LaNiPt$_3$Ga$_6$ (space group P-6m2) by DFT (PBEsol) → bulk modulus B 141 GPa
ScTi2N3 (space group Immm) by PET-MAD-S 1.6 (machine-learned potential) → bulk modulus B 247 GPa
Ti2WAl (space group P4/mmm) by PET-MAD-S 1.6 (machine-learned potential) → bulk modulus B 140 GPa
Ag$_8$Al (space group I4/mmm) by DFT (PBEsol) → bulk modulus B 120 GPa
In$_3$Al$_3$GaP$_2$As$_5$ (space group Cm) by HSE06 hybrid DFT → bulk modulus B 70 GPa
Ag$_4$Zn$_4$In$_3$Ga (space group P3m1) by DFT (PBEsol) → bulk modulus B 77 GPa
Ti3SnC (space group Pm-3m) by MACE-MPA-0 (machine-learned potential) → bulk modulus B 136 GPa
BaYCuSe$_3$ (space group P2$_1$/m) by PET-OMat-S (machine-learned potential) → bulk modulus B 43 GPa
Rb3TeF (space group Pm-3m) by PET-MAD-S 1.6+D3(BJ) (machine-learned potential) → bulk modulus B 22 GPa
Co$_3$Cu (space group P3m1) by MACE-MPA-0 (machine-learned potential) → bulk modulus B 178 GPa
Ti$_2$Co$_6$B (space group Fm-3m) by DFT (PBEsol) → bulk modulus B 224 GPa
Nb$_3$Ni$_5$Sb$_5$ (space group C2) by SevenNet-l3i5 (machine-learned potential) → bulk modulus B 105 GPa
BaZn$_2$O$_3$ (space group Immm) by DFT (PBEsol) → bulk modulus B 126 GPa
InGa$_2$BP$_4$ (space group Amm2) by r2SCAN meta-GGA → bulk modulus B 88 GPa
TiSb2P2 (space group Amm2) by DFT (PBEsol) → bulk modulus B 78 GPa
Sb$_2$SeTe$_2$ (space group P-1) by rVV10 → bulk modulus B 35 GPa [experiment: Sb2SeTe2 (R-3m): bulk modulus 44 GPa (powder, high-pressure X-ray diffraction)]